Mn4Ir7Ge6 (Im-3m) | PBEsol | atomic volume: 15 A^3/atom
As2Se3 (diarsenic triselenide) (R3c, No. 161) | r²SCAN+D4 | mass per unit volume: 4.41 g/cm^3; vs observed: As2Se3 (amorphous): density 4.61 g/cm³ (298 K)
triphylite (lithium iron(II) phosphate) | r²SCAN+U | atomic volume: 10 A^3/atom; vs observed: volume 10.41 Å³/atom (diffraction)
Y2O2Se (yttrium oxyselenide) (P-3m1, No. 164) | HSE06 | calculated energy band gap: 3.2 eV
AgPHSF (P21/c, No. 14) | r2SCAN | ΔHf: -0.8 eV atom⁻¹
Cs3SbO3 (P213, No. 198) | HSE06 | calculated direct band gap: 4.29 eV
Zr3Ni6Si2 (Im-3m, No. 229), (110) facet | r2SCAN | surface formation energy: 2.2 J/m2
YTiSbO6 (P312, No. 149) | HSE06 | calculated energy band gap: 4.6 eV
Heusler Pd2MnIn | r2SCAN (remark: the magnetic order is undecided) | total magnetic moment per atom: 1.1 μB/atom
LiRh2O4 (P21/c, No. 14) | r2SCAN | calculated energy band gap: 0.2 eV
Li4Cu6Mg2As4S13 (I-42m) | HSE06 | calculated direct band gap: 2.56 eV | mass per unit volume: 3.33 g/cm^3 | formation energy with respect to competing phases: -2 meV/atom
NaMgAlB26C6N20 (P3) | r2SCAN | ΔHf: -1.0 eV atom⁻¹
scheelite-type dysprosium orthovanadate, (001) facet | r2SCAN | surface formation energy: 0.9 J/m2
Hf3TaC3N (Pm-3m, No. 221) | r2SCAN | modulus of rigidity (G): 212 GPa | elastic modulus (E): 507 GPa
PbAs2O6 (P-31m, No. 162), neutral O vacancy defect, oxygen chemical potential at its upper limit | r2SCAN | formation energy E_f: 3.9 eV
ordered Mg0.9375Zn0.0625S (P-42m, No. 111) | r2SCAN | electron DOS mass: 0.28 m_e | hole DOS mass: 6.05 m_e | minimum energy separation to the next conduction band for states near the CBM: 0.20 eV | minimum directional electron effective mass: 0.28 m_e | electron effective mass in the heaviest direction: 0.28 m_e | energy separation between the CBM and the opposite-spin conduction band edge: 0.00 eV